Calculated properties

At the Boltzmann equation in r2SCAN+rVV10 level, Cd2 Se3 Zn1 (space group Imm2) shows a max-to-min anisotropy ratio of the phonon thermal conductivity at 300 K from r²SCAN BTE calculations of 1.17, a r2SCAN BTE phonon thermal conductivity κph in the direction of poorest heat conduction at 300 K of 4.71 W/(m·K), a mean fractional phonon linewidth ⟨Γ/ω⟩ at T = 300 K from vdW-corrected r²SCAN of 2.3 % and a r2SCAN BTE lattice thermal conductivity at 300 K, averaged over x, y and z of 5.08 W/(m·K). In experiments on Cd2 Se3 Zn1 (alloy, P63mc), the thermal conductivity is 2.449 W/(m K) (295 K, photopyroelectric diffusivity and effusivity).
At the r2SCAN+rVV10 level, a (01-12) slab of O6 Sc1 Y3 (space group R3) shows a surface energy per unit area of 1.40 J m⁻².
At the DFT (PBEsol) level, Li1 Sr3 Tl1 (space group Cmcm) (wavelength: 555, thickness: 200) shows a smallest principal plasma frequency ħω_p of 2.10 eV, a second-highest principal plasma energy divided by the highest of 0.90, a reflectance at 555 nm of 53 %, a −ε1/ε2 at 555 nm of 0.53, a color coordinate L* of 76.9 and a colour coordinate a* of 2.
At the hybrid DFT (HSE06) level, Nd2 O5 Pd2 (space group P4₂/m) shows a crystallographic density Dx of 8.00 g/cm^3 and an energy relative to competing phases of -47 meV per atom. When Nd2 O5 Pd2 (P42/m) is measured, the density is 8.074 g/cm³ (X-ray density, X-ray powder diffraction).
According to Slack's formula on r2SCAN's elastic constants, As1 Zn1 (space group Pbca) has a phonon thermal conductivity at T = 300 K (Slack model) of 5.37 W/(m·K). Measurements on it find a thermal conductivity of 2 W/(m K) (295 K, total conductivity measured at 2-400 K).
According to DFT (r2SCAN), a (1 0 0) slab of Er2 O12 S3 (space group Pbcn) has a surface energy per unit area of 0.51 J m⁻².
According to DFT (r2SCAN), Ca1 La1 Si4 (space group I-4m2) has a modulus of rigidity of 47 GPa and a Young's modulus of 116 GPa.
At the DFT (r2SCAN) level, O5 Ti3 (space group C2/m) shows a ΔHf of -3.23 eV atom⁻¹. In the lab, it shows a formation enthalpy of -3.186 eV/atom (298 K, Kubaschewski thermochemical tables).
At the r2SCAN+rVV10 level, Y2Zn2Te (space group P-6m2) shows a bulk modulus of 70 GPa.
According to DFT (r2SCAN), CsTaB2O6 (space group Pmn21) has a crystallographic density Dx of 4.90 g/cm^3, an energy relative to competing phases of -19 meV per atom and a crystal binding energy relative to isolated atoms of 6.60 eV atom⁻¹.
At the optB86b-vdW level, Ag1 Au1 Cl4 (space group C2/c) shows a magnetic moment of 0.00 μB/atom.
According to DFT (r2SCAN), a (2 2 1) slab of AuCu3-type YbSn₃ has a work function Φ of 3.82 eV.